## Mg2GeHgO4 (R3m)
SevenNet-l3i5 (machine-learned potential) results
remark: doubtful: it relaxed to a cell whose proportions differ from the given one's by over 8%
volume: 13.0 Å3/atom

## NaLaTi2O6 (sodium lanthanum titanate) (P4/mmm), -1.2% uniaxial strain along [010]
PBEsol results
volume: 11.5 Å3/atom

## AlGa3N4 (P-43m)
RPBE results
volume: 12.0 Å3/atom

## edgarbaileyite (Hg6Si2O7), -1.6% uniaxial strain along [100]
PBE+D3(BJ) results
volume: 17.2 Å3/atom
measured: unstrained Hg6Si2O7 (C2/m): volume = 16.74 Å³/atom (diffraction)

## layered MnLi2O3
LDA results
volume: 7.8 Å3/atom
measured: volume = 8.32 Å³/atom (diffraction)

## CuAuHf2Si4 (P-4m2), +0.8% biaxial strain in the (110) plane
PBEsol results
volume: 15.7 Å3/atom

## Cu (copper) (I4/mmm)
PBEsol results
volume: 11.5 Å3/atom
measured: Cu (Fm-3m): volume = 11.58 Å³/atom (diffraction)

## CuPt-ordered AlInP2 (R3m), -1.5% biaxial strain in the (0001) plane
TPSS results
volume: 22.8 Å3/atom